compound; space group; case; experiment; functional; average volume per atom [Å³/atom]
P2Ru2SSe; P-1; ordered P-1 structure with 36% unlike-atom pairs; -; HSE06 hybrid DFT; 15.3
Ag2Ga3Sc6Sn; I4mm; -; -; HSE06 hybrid DFT; 19.9
Mn2Ta4VW; P4/mmm; +2% (001) biaxial strain; -; GAM; 15.8
AgGa5In; P4/mmm; -2.4% (110) biaxial strain; -; r²SCAN+SOC; 19.6
Nb2Re2S7Te; Pm; -; -; HSE06+D3(BJ); 17.8
O2Si; P1; ε_[100] = +2%, uniaxial; unstrained O2Si (P1): volume = 14.74 Å³/atom (diffraction); Tersoff (force field); 18.8
bcc Sn; -; -; Sn (I41/amd): volume = 27.06 Å³/atom (298 K, diffraction); SCAN; 26.6
AgGaTe2; I-42d; at 1 gigapascals; AgGaTe2 (I-42d) at ambient pressure: volume = 29.51 Å³/atom (diffraction); HSE06 hybrid DFT; 30.2